Computed values

crystal  space group  case  experiment  theory  remark  result
4H diamond (C)  P63/mmc  (0001) surface, 12.4 Å film, hydrogen-capped  -  PW91  -  ionization energy 3.5 eV
rhombohedral indium(II) selenide  R3m  2D form, layer number N = 1  InSe (layered, R3m): electron affinity = 4.45 eV (few layers)  PBE+D3  -  electron affinity 4.3 eV
rock salt aluminum monophosphide  -  -  -  PBEsol  -  volume 16 Å³ per atom
hexagonal PdBi(11-20) slab  P63/mmc  8.5 Å thick layer  -  PBEsol  -  mean distance to the nearest neighbour 2.754 Å; distance between the film's outermost nuclei 6.397 Å; shortest distance between two atoms 2.723 Å
trigonal Al2NP(11-20) slab  P3m1  3.5 Å thick layer  -  LDA  -  calculated band gap 2.6 eV
LiIrGa2  Fm-3m  (110) surface, 6.4 Å film  -  PBEsol  -  mean distance to the nearest neighbour 2.570 Å; distance between the film's outermost nuclei 4.828 Å; shortest distance between two atoms 2.519 Å
trigonal GeSSe  P3m1  2D form, layer number N = 1  -  HSE06  -  calculated band gap 0.7 eV
SnSi5  Imm2  (010) surface, 17.8 Å film, hydrogen-capped  -  LDA  doubtful: it includes the strain energy of another functional's geometry  surface energy relative to the bulk and H2 molecules 0.128 J/m²
nickel  -  thin (10-10)-oriented layer, ≈9-Å-thick layer  -  PBE  -  density of states within about 0.2 eV of the Fermi level 1.891 states/eV per atom; spin polarisation near the Fermi level -81.16 %; largest spin moment on one atom 0.702 μB
rhombohedral zinc zirconate  R3c  -  -  SevenNet-l3i5+D3(BJ) (machine-learned potential)  -  elastic constant C44 58.13 GPa
NbMoC2  P-3m1  -  -  PET-MAD-S 1.6 (machine-learned potential)  -  shear modulus (Hill average) 180.2 GPa; Young's modulus (Hill average) 444.3 GPa; elastic constant C11 461.2 GPa; elastic constant C12 152.9 GPa; elastic constant C13 165.4 GPa; elastic constant C33 635.7 GPa
orthorhombic WSiGe  Cmmm  -  -  LDA  -  lattice constant a 4.579 Å; lattice constant b 7.950 Å; lattice constant c 4.574 Å; density 11.35 g/cm³; mean distance to the nearest neighbour 2.611 Å; shortest distance between two atoms 2.569 Å
rhombohedral Ti2CN  R-3m  C_N⁰ center, 28-site supercell  -  LDA  -  density of states within about 0.4 eV of the Fermi level 0.307 states/eV per atom
moganite (silicon(IV) oxide)  -  (0 0 1) facet, 10.3 Å thick layer  SiO2 (amorphous, fused silica): mean surface energy = 0.3 J/m² (approximate, solid-vapour)  PBEsol  -  surface energy 2.2 J/m²
Th2SeS5  Pm  sheet, 1 layer  -  r2SCAN+rVV10  doubtful  ionization energy 6.4 eV
CoNi2Si6  Immm  (100) surface, 7.6 Å film  -  PBEsol  -  density of states within about 0.2 eV of the Fermi level 0.277 states/eV per atom
Ba4Sr  I4/m  (100) surface, 5.4 Å film  -  r2SCAN  -  density of states within about 0.2 eV of the Fermi level 1.748 states/eV per atom
orthorhombic ReMoS4  Pmmn  2D form, layer number N = 1  -  PET-OMat-S (machine-learned potential)  doubtful: it includes the strain energy of another functional's geometry  formation energy -0.6 eV per atom
rhombohedral AlInO3  R3c  -  -  r2SCAN  -  volume 10 Å³ per atom
orthorhombic Si2CGe  Pmn21  P_C center, doped with 12.5% phosphorus  -  PBE+D3(BJ)  -  density of states within about 0.4 eV of the Fermi level 0.128 states/eV per atom
monoclinic ordered Sn0.5Si4.5C  Cm  -  -  PET-OMAD-S (machine-learned potential)  -  volume 17 Å³ per atom
orthorhombic LiC  Immm  Ga_C center, on 1 of 16 sublattice sites  -  r2SCAN  -  net spin moment of the cell 1 μB; largest spin moment on one atom 0.190 μB
rhombohedral Bi2CuAgLi4  R3m  -  -  r2SCAN  doubtful  density of states within about 0.4 eV of the Fermi level 0.056 states/eV per atom
rhombohedral ordered Sn0.25Ge0.125Si0.625  R3m  Sn_Ge⁰ center, 32-site supercell  -  PBEsol  -  density of states within about 0.4 eV of the Fermi level 0.076 states/eV per atom